Simulation summary

PET-OMat-S+D3(BJ) (machine-learned potential) gives orthorhombic ordered Rb₀.₈Na₀.₂I (Immm, No. 71) a volume per atom of 45.5 Å³ per atom.
r²SCAN gives Mg4SiGe3N8 (P-4) a volume per atom of 11.4 Å³ per atom.
rev-vdW-DF2 predicts that monoclinic PtSe₃Sn (C2/m, No. 12) has a volume per atom of 26.8 Å³ per atom.
LAK predicts that cubic CoNbRuTi (F-43m, No. 216) (remark: not the ground state) has a volume per atom of 15.4 Å³ per atom.
GGA-PBEsol gives tetragonal ordered In₀.₇₅Ga₀.₂₅As₀.₇₅P₀.₂₅ (P4/mmm, No. 123) (biaxial ε∥ = +2.4%, (001) plane) a volume per atom of 21.9 Å³ per atom.
GGA-PBEsol gives orthorhombic NiPt (Pmmn, No. 59) (uniaxial strain ε = -2% along [001]) a volume per atom of 12.9 Å³ per atom.
WC gives trigonal MgSr₂Te₃ (P-3m1, No. 164) a volume per atom of 32.7 Å³ per atom.
HSE gives B1 OZn (uniaxial strain ε = -1.5% along [001]) a volume per atom of 9.7 Å³ per atom. Experimentally, unstrained OZn (P63mc) has a volume of 11.80 Å³/atom (diffraction).
r²SCAN predicts that cubic CoGe (F-43m, No. 216) has a volume per atom of 17.7 Å³ per atom.
EAM (force field) predicts that tetragonal AgCu (P4/mmm, No. 123) (uniaxial strain ε = +2% along [100]) has a volume per atom of 14.7 Å³ per atom.
GGA-PBEsol gives hexagonal GaVZn (P6₃/mmc, No. 194) a volume per atom of 13.8 Å³ per atom.
r²SCAN predicts that hexagonal N₅Nb₂V₃ (P-6m2, No. 187) has a volume per atom of 9.5 Å³ per atom.
rVV10 predicts that C4H6N4O3S2 (P-1) (-0.5% biaxial strain in the (100) plane) has a volume per atom of 10.5 Å³ per atom. As measured, unstrained C4H6N4O3S2 (P-1) has a volume of 10.81 Å³/atom (100 K, diffraction).
GGA-PBEsol gives tetragonal AgCuHgSnTe₄ (I-4, No. 82) (uniaxial strain ε = +3% along [100]) a volume per atom of 31.3 Å³ per atom.
PET-MAD-S 1.6 (machine-learned potential) gives orthorhombic CoO₄V (Cmmm, No. 65) (biaxial ε∥ = -1%, (100) plane) a volume per atom of 8.9 Å³ per atom.
DFT-LDA predicts that cubic AlCdHfPd (F-43m, No. 216) has a volume per atom of 16.9 Å³ per atom.
GGA-PBEsol predicts that tetragonal CoNi₃Pt₂Si₆ (P4mm, No. 99) has a volume per atom of 12.4 Å³ per atom.
r²SCAN gives tetragonal LaLuO₈V₂ (I-4m2, No. 119) (biaxial ε∥ = -0.8%, (100) plane) a volume per atom of 13.8 Å³ per atom.
r2SCAN+rVV10 gives Ge3Bi2Se6 (R3m) (at 0.5 GPa) a volume per atom of 25.3 Å³ per atom.
MACE-MPA-0+D3(BJ) (machine-learned potential) predicts that monoclinic C₁₃H₁₀N₄O₅ (C2, No. 5) has a volume per atom of 10.2 Å³ per atom. Measurements on it find a volume of 9.89 Å³/atom (120 K, diffraction).
GGA-PBEsol predicts that Ag3TeS3F (R3m) has a volume per atom of 22.8 Å³ per atom.
GGA-PBEsol predicts that orthorhombic Bi₃GeO₇ (C222₁, No. 20) has a volume per atom of 13.6 Å³ per atom.
HSE06+D3(BJ) predicts that rhombohedral SSeSn (R3m, No. 160) (remark: doubtful: it relaxed to a cell whose proportions differ from the given one's by over 8%) has a volume per atom of 22.5 Å³ per atom.
PET-OMAD-S+D3(BJ) (machine-learned potential) predicts that trigonal ordered HgPb₂Se₀.₅Te₂.₅ (P3m1, No. 156) has a volume per atom of 38.8 Å³ per atom.
r²SCAN predicts that rhombohedral Ag₂GaLa₄Pb (R-3m, No. 166) (uniaxial strain ε = +3.6% along [11-20]) has a volume per atom of 29.0 Å³ per atom.
r²SCAN predicts that tetragonal B₂Nb₃ (P4/mbm, No. 127) (biaxial ε∥ = -1.2%, (001) plane) has a volume per atom of 12.5 Å³ per atom.
HSE gives Ba3MoO6 (C2/m) a volume per atom of 16.7 Å³ per atom.
r²SCAN gives rhombohedral C₄Nb₂WZr (R3m, No. 160) a volume per atom of 11.4 Å³ per atom.
rVV10 gives trigonal S₆Se₂Ta₃V (P3m1, No. 156) a volume per atom of 20.4 Å³ per atom.
r2SCAN+rVV10 gives rhombohedral CoGeNi₃Si₃ (R3, No. 146) a volume per atom of 11.2 Å³ per atom.
GGA-PBEsol gives zircon-type O₄ScV (biaxial ε∥ = +3%, (001) plane) a volume per atom of 12.1 Å³ per atom. In experiments on unstrained O4ScV (I41/amd), the volume is 11.72 Å³/atom (diffraction).
MACE-MPA-0 (machine-learned potential) gives orthorhombic Co₂Ge₂PdPt (Amm2, No. 38) (pressure: 3 GPa) a volume per atom of 13.6 Å³ per atom.